Calculated properties

- Li2CaI4 in C2/m: diffusion Monte Carlo on cohesion (with LDA's fixed nodes) cohesive energy by diffusion Monte Carlo 3.11 eV per atom
- Rb2LiVS4 in Fddd: r2SCANh volume 28.1 Å³ per atom; vs experiment: volume 27.53 Å³/atom (diffraction)
- Hf2Zn3(150) in Cmcm: r2SCAN work function 3.78 eV
- C14 TiZn2 in P6_3/mmc: r2SCAN bulk modulus 118 GPa